Simulation summary

Crystal & Symmetry & System & Method & Remark & Result & observed \\
\hline
magnesium germanium nitride (MgGeN2) & R3m & (0001) plane strained biaxially by +1.6% & DFT-r2SCAN & without LO-TO splitting & maximum zone-center phonon frequency (no LO-TO splitting) 822 1/cm & - \\
tin(IV) oxide (SnO2) & Cc & - & DFT-r2SCAN & - & electron effective mass m* 0.49 mₑ & SnO2 (P42/mnm): electron mass 0.3 m_e (density-of-states) \\
B4AsPN2 & P-42m & - & PET-OMAD-S (machine-learned potential) & without LO-TO splitting & maximum zone-center phonon frequency (no LO-TO splitting) 968 1/cm & - \\
In3GaP2As2 & Cm & (010) plane strained biaxially by -0.8% & DFT-HSE06 & - & theoretical minimum direct band gap 0.803 eV & - \\
elemental silicon-II & - & - & PET-OMAD-S (machine-learned potential) & - & θ_D from the mean sound velocity 521.6 K & Si (phase not stated): Debye temperature 625 K (100 to 300 K, calorimetric, chosen to fit specific heat at 100-300 K) \\
MgZnO2 & Cm & - & PET-MAD-S 1.6 (machine-learned potential) & - & average volume per atom 11.8 Å³ per atom & - \\
Ga2AlNP2 & Imm2 & - & SevenNet-0 (machine-learned potential) & - & average volume per atom 17.4 Å³ per atom & - \\
Mg2TiSiO6 & R3 & - & DFT-PBEsol & - & orientationally averaged effective hole mass (harmonic average) 1.630 mₑ & - \\
dhcp gold & - & -0.75% uniaxial deformation along [0001] & DFT-PBEsol & - & strain averaged over the two transverse directions 0.332 % & - \\
ZrTi3O8 & P1 & +1% biaxial strain in the (001) plane & GFN1-xTB (tight binding) & doubtful: it relaxed to a cell whose proportions differ from the given one's by over 8% & theoretical minimum direct band gap 2.267 eV & - \\
YInTe2Cl2 & - & freestanding sheet & DFT-PBE & - & a-axis length 7.915 Å; cell length b 8.083 Å; mean nearest-neighbor separation 2.683 Å; thickness t measured between outermost atomic centres 3.537 Å & - \\
Hf2Ti3NbN6 & C2/m & - & DFT-PBEsol & - & ΔE_f -1.83 eV/atom & - \\
titanium orthosilicate (TiSiO4) & Cmmm & - & WC & - & orientationally averaged effective hole mass (harmonic average) 1.737 mₑ & - \\
monoclinic HfO2 & P21/c & - & HSE06@PBE & - & theoretical bandgap energy 5.89 eV & band gap 5.7 eV (monoclinic) \\
HfTi3Ge2Si6 & P2 & at 3 GPa & DFT (LDA) & - & N(E) within ~0.4 eV of E_F 0.358 states/eV per atom & - \\
Mn3Fe3GaGe & P4mm & (001) plane strained biaxially by +0.75% & DFT-PBE & - & a-axis length 3.653 Å; cell length c 7.298 Å; theoretical density 8.096 g/cm³; mean nearest-neighbor separation 2.571 Å; minimum distance from Mn to its nearest neighbors 2.577 Å; maximum distance from Mn to its first-shell neighbors 2.596 Å & - \\
HfTi3N4 & C2/m & (100) plane strained biaxially by -2.4% & SevenNet-0 (machine-learned potential) & - & E_strain 12.94 meV/atom; half-trace of the in-plane stress tensor (compression negative) -8.693 GPa & - \\
Ga4TeSe2S & P3m1 & - & PBE+D3(BJ) & - & elastic stiffness coefficient c13 10.81 GPa; elastic stiffness coefficient c33 40.27 GPa; elastic stiffness coefficient c44 9.87 GPa; Poisson's ratio (Voigt–Reuss–Hill average) 0.246 & - \\
HfMn & Pm-3m & - & DFT-PBEsol & - & N(E) within ~0.2 eV of E_F 1.174 states/eV per atom; average Fermi velocity 3.639 10⁵ m/s; spin polarization near the Fermi level -68.11 %; arithmetic mean of the Voigt and Reuss shear moduli 70.42 GPa; Young's modulus E in the Hill approximation 185.6 GPa; elastic stiffness coefficient c11 296.9 GPa & - \\
Zn5S2SeTe2 & Imm2 & - & MACE-MPA-0 (machine-learned potential) & - & average volume per atom 24.5 Å³ per atom & - \\
CoNiAl2 & Cmmm & - & MEAM (force field) & doubtful: it relaxed to a cell whose proportions differ from the given one's by over 8%; without LO-TO splitting & maximum zone-center phonon frequency (no LO-TO splitting) 470 1/cm & - \\
Sn2ZnO3 & Cmm2 & - & r2SCAN+D3(BJ) & - & electron effective mass m* 0.49 mₑ & - \\
MgCdS2 & P3m1 & - & LAK & - & theoretical minimum direct band gap 2.913 eV & - \\
Ge2Sb2Te5 & Cm & +2.4% biaxial strain in the (100) plane & DFT-r2SCAN & doubtful & E_strain 7.933 meV/atom & - \\
CdZn2O3 & I-4m2 & (001) plane strained biaxially by -0.75% & PET-MAD-S 1.6+D3(BJ) (machine-learned potential) & - & average volume per atom 12.9 Å³ per atom & - \\
trizinc divanadate (Zn3V2O8) & Cmce & - & DFT-PBE & - & orientationally averaged effective hole mass (harmonic average) 1.550 mₑ & - \\
Ti2S3Se & - & freestanding sheet & DFT-PBE & doubtful & E_vac − E_F 5.51 eV & - \\
HfSnS4 & P-3m1 & at 2 GPa & PBE0 & - & theoretical bandgap energy 2.17 eV & - \\
LaAuSi & I41md & - & SevenNet-0 (machine-learned potential) & - & ΔE_f -0.85 eV/atom & - \\
scandium orthoaluminate (ScAlO3) & R32 & - & DFT-PBEsol & - & a-axis length 5.068 Å; cell length c 13.57 Å; theoretical density 3.959 g/cm³; mean nearest-neighbor separation 1.956 Å; minimum distance from Al to its nearest neighbors 1.911 Å; maximum distance from Al to its first-shell neighbors 1.993 Å & ScAlO3 (perovskite, Pnma): density 4.28 g/cm³ \\
YGa3 & Pm-3m & at 10 GPa & DFT-PBE & - & wavenumber of the lowest-lying optical phonon at the Brillouin zone centre (negative if imaginary) 112.0 1/cm & - \\
zirconium monosilicide (ZrSi) & Cmmm & - & DFT (LDA) & - & average volume per atom 17.0 Å³ per atom & ZrSi (Cmcm): volume 17.49 Å³/atom (diffraction) \\